First-principles data

SCAN run on LiZnP (space group F-43m), [110] axis strained uniaxially by +1.5% finished: volume = 15.5 Å³/atom [lab value: unstrained LiZnP (F-43m): volume = 16.08 Å³/atom (diffraction)]
DFT-PBE run on GeSSe, sheet finished: ionization potential = 5.81 eV